Calculated properties

DFT-r2SCAN run on Cu2MgSiSe4 [Pmn21, no. 31], Ni-for-Cu substitution (Ni_Cu), 1-in-8 replacement finished: ΔE_sub = 0.55 eV
DFT-PBEsol run on MnBaPF [P4/nmm, no. 129], neutral antisite Mn on the P sublattice (Mn_P), supercell of 32 atoms finished: average outward breathing displacement of the defect's nearest neighbours = 0.082 Å, maximum host-atom displacement = 0.084 Å
optB86b-vdW run on ordered Sn0.4Ge0.2Si0.4 [P1, no. 1], neutral Si monovacancy (V_Si) (site 3 of 4), supercell size: 30 atoms, reference: pure elements (remark: doubtful: it includes the strain energy of another functional's geometry) finished: E_form = 1.79 eV
DFT-r2SCAN run on Cd5Mg2S5Se2 [Cm, no. 8] finished: cell length a = 13.80 Å, lattice parameter b = 4.169 Å, c-axis length = 12.46 Å
DFT-HSE06 run on MgCN2 [R-3m], (11-20) surface, 4.9 Å film finished: mean nearest-neighbor separation = 1.426 Å, film thickness measured between the outermost atomic centers = 3.345 Å, smallest interatomic separation = 1.213 Å
DFT (LDA) run on V4AlB5 (vanadium aluminum boride) [Amm2, no. 38] finished: mean density of states in a window of roughly ±0.4 eV centred on EF = 0.459 states/eV per atom
DFT-r2SCAN run on Fe4AlSi3 (iron aluminum silicide) [P4/mmm, no. 123], neutral Fe monovacancy (V_Fe), supercell of 32 atoms finished: mean density of states in a window of roughly ±0.4 eV centred on EF = 0.454 states/eV per atom
DFT-r2SCAN run on YScInN3 (yttrium scandium indium nitride) [P4/nmm, no. 129] finished: calculated largest energy gap near the Fermi level = 0.891 eV, calculated E_gap (HOMO-LUMO) = 0.891 eV
DFT-r2SCAN run on WRu2Si [P4/mmm] finished: formation enthalpy = -0.37 eV/atom
DFT-HSE06 run on MgNi2H3 [Cmce] (remark: doubtful: it includes the strain energy of another functional's geometry) finished: formation enthalpy = -0.25 eV/atom
r²SCANh run on wolframite-type MoNiO4, Pb-for-Ni substitution (Pb_Ni), 1-in-4 replacement (remark: not the ground state) finished: calculated largest energy gap near the Fermi level = 1.972 eV, calculated E_gap (HOMO-LUMO) = 1.972 eV, total magnetization of the cell = 6 μ_B, largest local magnetic moment (spin contribution) = 1.744 μ_B; vs experiment: undoped MoNiO4 (P2/c): band gap 1.7 eV (polycrystal, 295 K, optical reflectance edge)
DFT-HSE06 run on Mg2ScNbO6 (magnesium scandium niobium oxide) [R3, no. 146], Sn-for-Nb substitution (Sn_Nb), 1-in-4 replacement (remark: doubtful: the run may have ended in a false, metastable or unconverged electronic or spin state) finished: calculated largest energy gap near the Fermi level = 5.213 eV, calculated E_gap (HOMO-LUMO) = 0.000 eV, largest local magnetic moment (spin contribution) = 0.132 μ_B
DFT (LDA) run on Zr3S4Se2 [P-3m1, no. 164], neutral Zr monovacancy (V_Zr) (next to 6 S), supercell size: 36 atoms, reference: pure elements (remark: doubtful: it includes the strain energy of another functional's geometry) finished: E_form = 9.30 eV
DFT-r2SCAN run on SnTi4SiN2 [P-6m2, no. 187] finished: mean density of states in a window of roughly ±0.4 eV centred on EF = 0.550 states/eV per atom
DFT-HSE06 run on Hf6GaP2 (hafnium gallium phosphide) [P-62m, no. 189], (10-10) surface, thickness t = 12.3 Å finished: vacuum work function = 3.71 eV
rev-vdW-DF2 run on MoW3S3Te5 [P1, no. 1], neutral S monovacancy (V_S) (site 1 of 3), supercell size: 24 atoms, reference: pure elements (remark: doubtful: it includes the strain energy of another functional's geometry) finished: E_form = 3.75 eV
DFT-PBEsol run on LaRh2ZnSi (lanthanum rhodium zinc silicide) [P4/nmm, no. 129], neutral Si monovacancy (V_Si), supercell size: 30 atoms, reference: pure elements finished: E_form = 3.58 eV
TM run on intermetallic Mg4La2PtCu [Amm2, no. 38], Co-for-Cu substitution (Co_Cu), 1-in-4 replacement finished: mean density of states in a window of roughly ±0.4 eV centred on EF = 0.592 states/eV per atom
PET-MAD-S 1.6 (machine-learned potential) run on intermetallic La4PdAg3 [Pmm2, no. 25], neutral Ag monovacancy (V_Ag) (site 3 of 3), supercell size: 32 atoms, reference: pure elements finished: E_form = 1.12 eV
MACE-MPA-0 (machine-learned potential) run on Sc4TlIn3Se8 (scandium thallium indium selenide) [R-3m, no. 166] finished: GH = 24.23 GPa, Hill Young's modulus EH = 59.37 GPa, C11 = 72.46 GPa, C12 = 13.68 GPa, C13 = 20.25 GPa, C33 = 71.16 GPa
r²SCAN+rVV10 run on (101) ordered Sc0.5Al0.5N surface [P4/nmm, no. 129], thickness t = 11.5 Å finished: VBM depth below vacuum = 3.08 eV
DFT-r2SCAN run on Zn7MgS5Se3 [Cm, no. 8], neutral Zn monovacancy (V_Zn) (site 5 of 7), supercell size: 32 atoms, reference: pure elements finished: E_form = 4.24 eV
r²SCAN-L run on Cd3SnS4 (cadmium tin sulfide) [P4/mmm, no. 123], Sb-for-S substitution (Sb_S) (next to 5 Cd and 1 Sn), 1-in-16 replacement (remark: doubtful: it includes the strain energy of another functional's geometry) finished: ΔE_sub = 1.79 eV
r²SCAN+D3(BJ) run on ordered ZrS1.75Se0.25 [Cm, no. 8], ultrathin sheet, layer number N = 1 finished: electron affinity χ = 5.26 eV
DFT (LDA) run on Cd5S2SeTe2 [Cm], (010) surface, 4.3 Å film finished: electron affinity χ = 3.81 eV
r²SCAN+D3(BJ) run on intermetallic YScRhPd [Imm2, no. 44] finished: mean density of states in a window of roughly ±0.4 eV centred on EF = 0.536 states/eV per atom
r²SCAN+rVV10 run on Li2CaHfF8 (lithium calcium hafnium fluoride) [I-4, no. 82], Pb-for-Li substitution (Pb_Li) (site 2 of 2), 1-in-4 replacement finished: ΔE_sub = 5.78 eV
HSEsol run on In3Ga5Se8 [P3m1] finished: calculated largest energy gap near the Fermi level = 1.236 eV, calculated E_gap (HOMO-LUMO) = 1.236 eV
DFT-PBEsol run on intermetallic Cu6InSn [P-6m2, no. 187] finished: volume = 13.7 Å3/atom
DFT-HSE06 run on Sc5CoAg4 [P4/mmm], (110) surface, 6.9 Å film finished: calculated band gap = 0.00 eV
DFT-r2SCAN run on BaPtTe (barium platinum telluride) [P63/mmc, no. 194], (11-20) surface, thickness t = 4.6 Å finished: mean nearest-neighbor separation = 2.817 Å, film thickness measured between the outermost atomic centers = 3.348 Å, smallest interatomic separation = 2.624 Å
DFT-r2SCAN run on CaLaCuTe3 (calcium lanthanum copper telluride) [P21/m, no. 11], (010) surface, thickness t = 6.4 Å finished: calculated band gap = 0.64 eV